Computed values

Pb3 Se1 Te3 Zn1 (Amm2, orthorhombic) was studied in DFT-r2SCAN (remark: doubtful), where its hole mass (harmonic mean over directions) equals 0.238 m_e. Ge2Bi2TeSe5 (Cm) was studied in rVV10, where its volume equals 29.9 Å³/atom. Ta5V2 (R-3m) was studied in PET-OMAD-S (machine-learned potential), where its elastic constant C44 equals 28.80 GPa, its Poisson's ratio (Hill average) equals 0.426, its longitudinal speed of sound in a polycrystal equals 3.779 km/s, its transverse speed of sound in a polycrystal equals 1.355 km/s and its elastic Debye temperature equals 180.4 K. Al2 Cu2 S3 Te1 (C2, monoclinic) (+0.75% (100) biaxial strain) was studied in DFT-r2SCAN, where its lowest optical phonon at the zone centre (negative if imaginary) equals 72.07 cm⁻¹, its mean electronic relative permittivity equals 6.732 and its long-wavelength refractive index (mean over directions) equals 2.595. Au4 Ca1 In1 Zn1 (I-4m2, tetragonal) was studied in DFT-HSE06, where its elastic constant C33 equals 157.1 GPa, its elastic constant C44 equals 11.22 GPa, its Poisson's ratio (Hill average) equals 0.401, its longitudinal speed of sound in a polycrystal equals 3.135 km/s, its transverse speed of sound in a polycrystal equals 1.272 km/s and its elastic Debye temperature equals 159.0 K. Within PET-MAD-S 1.6 (machine-learned potential), C3 V2 W1 (Cm, monoclinic) is found to have a shear modulus (Hill average) of 227.6 GPa, a Young's modulus (Hill average) of 534.4 GPa, a Poisson's ratio (Hill average) of 0.174, a longitudinal speed of sound in a polycrystal of 7.893 km/s, a transverse speed of sound in a polycrystal of 4.959 km/s and an elastic Debye temperature of 764.2 K. low-pressure Mg3BN3 (+0.8% (10-10) biaxial strain) was studied in DFT-PBEsol (remark: without LO-TO splitting), where its top optical phonon equals 1804 cm-1. Cd2 S2 Te3 Zn3 (R3m, rhombohedral) was studied in DFT-PBEsol, where its bulk modulus equals 52 GPa. Within DFT-r2SCAN, B4 Mo1 Nb1 W2 (Amm2, orthorhombic) is found to have an energy of formation of -0.54 eV/atom. Hf5 In1 (P-62m, hexagonal) was studied in PET-OMat-S (machine-learned potential), where its volume equals 22.2 Å³/atom. Pb1 Sn1 Te2 (R3m, rhombohedral) (+2.4% strain applied along the [1-100] axis) was studied in DFT-PBEsol (remark: doubtful: the gap is so narrow that the bands may be crossed or inverted), where its calculated band gap equals 0.07 eV. BaSe3 (Aea2) was studied in DFT-r2SCAN, where its energy of formation equals -1.20 eV/atom. Heusler VCo2Al was studied in PBEsol+DMFT, where its largest lasting moment of a d shell in the paramagnet equals 0.576 μB, its largest instantaneous moment of a d shell equals 1.852 μB and its mass enhancement of the quasiparticles equals 1.998. Within PET-OMAD-S (machine-learned potential), Al1 Ca2 Ga3 (Cm, monoclinic) is found to have an energy of formation of -0.50 eV/atom. Bi6WO12 (R-3) was studied in MACE-MPA-0 (machine-learned potential), where its volume equals 15.9 Å³/atom. Within DFT-r2SCAN, Ca4 Li1 Pd4 Zn1 (C2/m, monoclinic) is found to have a density of 5.110 g/cm³, a mean distance to the nearest neighbour of 2.747 Å, a lattice constant a of 7.160 Å, a lattice constant b of 8.725 Å, a lattice constant c of 7.163 Å and a β of the conventional cell of 107.0 °. Within DFT-r2SCAN, LiIrSe2 (R-3m) (+3% biaxial strain in the (11-20) plane, other dimensions held) is found to have a mean distance to the nearest neighbour of 2.618 Å, a shortest distance from Li to its first shell of neighbours of 2.875 Å and a longest distance from Li to its first shell of neighbours of 2.933 Å. TaPt (P4/mmm) was studied in TM, where its density of states within about 0.4 eV of the Fermi level equals 0.572 states/eV per atom. Within DFT-PBEsol, In1 N2 Si1 Ti4 (P-6m2, hexagonal) is found to have a bulk modulus of 170 GPa. Cs1 I3 K2 (P-3m1, trigonal) was studied in DFT-PBEsol, where its elastic Debye temperature equals 115.0 K. Ag2 Ge1 Te4 Zn1 (I-4, tetragonal) was studied in DFT-r2SCAN, where its lowest optical phonon at the zone centre (negative if imaginary) equals 27.66 cm⁻¹. MgMoF6 (R-3) was studied in DFT-PBEsol, where its energy of formation equals -2.83 eV/atom. Within DFT (LDA), Ge1 Sb1 Se3 (R-3, rhombohedral) is found to have a volume of 25.1 Å³/atom. Fr1 I2 K1 (R-3m, rhombohedral) (-3% (0001) biaxial strain) was studied in DFT-HSE06, where its calculated smallest direct gap equals 4.551 eV. Within DFT-r2SCAN, K2Al2Se3Te (C2) (on the lattice of Ag2Al2Se3Te) is found to have a lowest optical phonon at the zone centre (negative if imaginary) of -36.32 cm⁻¹, a mean electronic relative permittivity of 4.971 and a long-wavelength refractive index (mean over directions) of 2.230. Hg1 S2 Te4 Zn5 (P3m1, trigonal) was studied in DFT-PBEsol, where its volume equals 25.9 Å³/atom. Within r²SCAN+D4, Cs2KOI (P4/mmm) is found to have a volume of 37.1 Å³/atom. Ba1 Ca1 O6 Os1 (P3, trigonal) was studied in MACE-MPA-0 (machine-learned potential), where its shear modulus (Hill average) equals 30.77 GPa, its Young's modulus (Hill average) equals 80.27 GPa, its highest zone-centre vibration of the computed cell equals 758.7 cm⁻¹, its energy of mixing from Ca2OsO6 and Ba2OsO6 in the P-3 structure equals 45.26 meV/atom, its Poisson's ratio (Hill average) equals 0.304 and its longitudinal speed of sound in a polycrystal equals 4.212 km/s. Ag3 Li3 O8 Sb2 (R3, rhombohedral) was studied in DFT-PBEsol, where its calculated band gap equals 0.00 eV. Within PBEsol+DMFT, Ni1 S2 (P-3m1, trigonal) (at the lattice parameters of NiSe2) is found to have a calculated band gap of 0.00 eV. Measurements on unstrained Ni1 S2 (cubic pyrite, Pa-3) find a band gap of 0.3 eV (300 K, optical studies). Pb1 Sn1 Te3 Tl2 (Cm, monoclinic) was studied in DFT-r2SCAN, where its volume equals 36.1 Å³/atom. Ag1 Mg6 Rh1 (I4/mmm, tetragonal) was studied in DFT-PBEsol (remark: without LO-TO splitting), where its top optical phonon equals 267 cm-1.